| formula | symmetry | case | theory | remark | result | experimental value |
|---|---|---|---|---|---|---|
| chromium(III) oxide chloride | #59 | - | r²SCAN | - | largest atomic spin magnetic moment 2.912 μ_B | - |
| In3PAsSb | C2 | - | HSE | - | calculated band-gap energy 0.47 eV | - |
| KMgAs | #59 | silver on the magnesium site (Ag(Mg)), 1 in every 8, with -3% equibiaxial strain parallel to (100) in the ordered crystal's frame | mBJ | doubtful: the moment doesn't fit the electron count, so bands are partly filled on this k-mesh | net spin magnetisation per cell 0.787 μ_B; largest atomic spin magnetic moment 0.101 μ_B | - |
| SnGeSe4 | P2/m | sheet, 4 layers | DFT-LDA | - | average DOS within approximately ±0.2 eV of the Fermi level 0.143 states/eV per atom | - |
| In2GaSe3 | - | sheet | PBE+D3 | - | calculated band-gap energy 1.41 eV | - |
| FeNi5Ga2N2 | I4/mmm | - | GGA-PBE | - | average volume per atom 10.9 A^3/atom | - |
| Ti4N4SO | Cm | - | GGA-PBE | doubtful | hole conductivity effective mass (directional harmonic mean) 3.451 m_0 | - |
| Co4GeSi3 | #146 | indium on the germanium site (In(Ge)), substituted fraction x = 1/4 | WC | - | calculated HOMO-LUMO gap 0.000 eV | - |
| MgZn3O4 | #156 | neutral lithium interstitial (Li(i)), 32-atom supercell, referenced to the pure elements | GGA-PBE | - | energy of formation 0.16 eV | - |
| GeSi4C4Sn | #156 | nitrogen on the carbon site (N(C)) (site 1 of 4), substituted fraction x = 1/12 | GFN1-xTB (tight binding) | - | average DOS within approximately ±0.4 eV of the Fermi level 0.122 states/eV per atom | - |
| Ba2Bi3 | Immm | - | GGA-PBEsol | - | average volume per atom 37.8 A^3/atom | volume 38.43 Å³/atom (293 K, diffraction) |
| ZrWGe2Si2 | Amm2 | (010) surface, 4.8 Å film | r2SCAN+D3(BJ) | doubtful: it includes the strain energy of another functional's geometry | specific surface energy 1.64 J m⁻² | - |